{"formula": "trigonal In5GaP5As", "sg": "P3m1", "case": "P-site Ge (site 4 of 5), 1 in 20", "xc": "HSE06", "calculated widest gap near the Fermi level [eV]": 0.541, "calculated gap between filled and empty levels [eV]": 0.000}
{"formula": "Sc3Ir2NiSn3", "sg": "P-62m", "case": "In substituting for Sn, 16.7% In", "xc": "HISS", "density of states within about 0.4 eV of the Fermi level [states/eV per atom]": 0.263}
{"formula": "Y5ScN6", "sg": "C2/m", "case": "(010) surface, 15.3 Å film", "xc": "PBEsol", "calculated band gap [eV]": 0.00}
{"formula": "K2MnCl6", "sg": "Fm-3m", "case": "F substituting for Cl, 1 in 24", "xc": "r2SCAN", "net spin moment of the cell [μB]": 12}
{"formula": "tetragonal CrFeCo2", "sg": "I-4m2", "case": "(100) face, 5.2 Å film", "xc": "r2SCAN", "remark": "doubtful", "calculated band gap [eV]": 0.00}
{"formula": "La3PSe2", "sg": "P-3m1", "xc": "HSE06", "density of states within about 0.4 eV of the Fermi level [states/eV per atom]": 0.418}
{"formula": "tetragonal Cu2SiSe4", "sg": "I-42m", "case": "(101) face, 9.5 Å film", "xc": "WC", "work function [eV]": 5.54}
{"formula": "rhombohedral BeCd2ZnS4", "sg": "R3m", "case": "(11-20) face, 5.8 Å film", "xc": "PBEsol", "surface energy [J/m²]": 0.39}
{"formula": "orthorhombic Pt3Au", "sg": "Pmmm", "case": "(110) face, 6.9 Å film", "xc": "SevenNet-0 (machine-learned potential)", "surface energy [J/m²]": 1.36}
{"formula": "trigonal RhCo", "sg": "P3m1", "case": "Co-site Ni (site 6 of 7), 4.76% Ni", "xc": "PBEsol", "density of states within about 0.4 eV of the Fermi level [states/eV per atom]": 1.253, "spin polarisation near the Fermi level [%]": -12.75, "net spin moment of the cell [μB]": 39.75, "largest spin moment on one atom [μB]": 1.896}
{"formula": "tetragonal CeIrGe3", "sg": "I4mm", "xc": "r2SCAN", "density of states within about 0.2 eV of the Fermi level [states/eV per atom]": 1.570, "spin polarisation near the Fermi level [%]": 76.79, "largest spin moment on one atom [μB]": 0.638, "observed": "ordered moment = 0.62 μB (for Ce, 1.5 K, powder neutron diffraction)"}
{"formula": "orthorhombic AgCuF3", "sg": "Pnma", "case": "(001) face, 11.0 Å film", "xc": "MGGAC", "largest spin moment on one atom [μB]": 0.820}
{"formula": "tetragonal Mg5Zr4", "sg": "I4/mmm", "xc": "r2SCAN", "volume [Å³ per atom]": 22.8}
{"formula": "α2-trititanium aluminide", "case": "Ti-site Mg, 1 in 18", "xc": "PBEsol", "calculated gap between filled and empty levels [eV]": 0.000}
{"formula": "Nb2AlC MAX phase", "case": "Al-site Be, 1 in 8", "xc": "r2SCAN", "lattice constant a [Å]": 3.101, "lattice constant c [Å]": 13.87, "mean distance from the doped site to its 12 nearest neighbours [Å]": 2.960, "change in volume per atom [%]": -0.799}
{"formula": "tetragonal Ca2Ir2O7", "sg": "I4_1/amd", "case": "O-site N (next to 2 Ir), 1 in 28", "xc": "r2SCAN", "substitution energy [eV]": 2.28}
{"formula": "triclinic HgPF6Br", "sg": "P1", "xc": "HSE06+D3", "volume [Å³ per atom]": 16.2}
{"formula": "orthorhombic MgCdTe2", "sg": "Pmn2_1", "case": "(100) face, 11.4 Å film", "xc": "PBEsol", "electron affinity [eV]": 3.61}
{"formula": "tetragonal HfTiMoCu", "sg": "P4mm", "case": "neutral Hf vacancy, 32-atom cell, from the pure elements", "xc": "r2SCAN", "formation energy [eV]": 3.44}
{"formula": "RbHgBr3", "sg": "C2/m", "case": "(001) surface, 15.3 Å film", "xc": "r2SCAN", "calculated band gap [eV]": 2.76}
{"formula": "monoclinic SnGe6Si", "sg": "Cm", "case": "neutral Ge vacancy (site 5 of 12), 32-atom cell", "xc": "vdW-DF2", "density of states within about 0.4 eV of the Fermi level [states/eV per atom]": 0.162}
{"formula": "trigonal Mo4S2SeTe5", "sg": "P3m1", "case": "neutral Mo vacancy (site 2 of 4), 36-atom cell, from the pure elements", "xc": "vdW-DF2", "remark": "doubtful: it includes the strain energy of another functional's geometry", "formation energy [eV]": 2.50}
{"formula": "triclinic Ga2Al5GeSb8", "sg": "P1", "case": "close pair", "xc": "r2SCAN", "shortest distance between the two Ge atoms [Å]": 4.388}
{"formula": "tetragonal Ca2AgAuPb4", "sg": "P-4m2", "xc": "HISS", "remark": "doubtful: it includes the strain energy of another functional's geometry", "energy of mixing from CaAgPb2 and CaAuPb2 in the P4/nmm structure [meV/atom]": -5.025}
{"formula": "monoclinic Hf2Ni3Cu4", "sg": "C2/m", "case": "(001) face, 12.0 Å film", "xc": "SG4", "density of states within about 0.2 eV of the Fermi level [states/eV per atom]": 0.522}
{"formula": "trigonal AlSiCN", "sg": "P3m1", "xc": "PBEsol", "volume [Å³ per atom]": 10.4}
{"formula": "tetragonal Tl3GaS4", "sg": "I422", "xc": "r2SCAN", "density [g/cm³]": 6.613, "mean distance to the nearest neighbour [Å]": 2.759, "lattice constant a [Å]": 7.723, "lattice constant c [Å]": 6.830, "mean distance from Tl to its 4 nearest neighbours [Å]": 2.821, "mean distance from Ga to its 4 nearest neighbours [Å]": 3.320}
{"formula": "tetragonal Mo2Rh12SnGe", "sg": "I4/mmm", "xc": "PET-MAD-S 1.6 (machine-learned potential)", "bulk modulus [GPa]": 226}
{"formula": "rhombohedral calcium titanium oxide", "sg": "R-3", "case": "(10-11) face, 13.1 Å film", "xc": "r2SCAN", "surface energy [J/m²]": 1.09}
{"formula": "TiPd2Sn", "case": "(110)-cut slab, about 9 Å thick", "xc": "HSE06", "work function [eV]": 4.39}
{"formula": "half-Heusler ZrRuSb", "case": "(110) face, 15.5 Å film", "xc": "r2SCAN+SOC", "density of states within about 0.2 eV of the Fermi level [states/eV per atom]": 1.031}
{"formula": "tetragonal zirconium germanate", "sg": "I4_1/amd", "xc": "MACE-MPA-0+D3(BJ) (machine-learned potential)", "elastic constant C44 [GPa]": 82.22, "highest zone-centre vibration of the computed cell [cm⁻¹]": 854.0, "Poisson's ratio (Hill average)": 0.324, "longitudinal speed of sound in a polycrystal [km/s]": 7.631, "transverse speed of sound in a polycrystal [km/s]": 3.893, "elastic Debye temperature [K]": 566.6}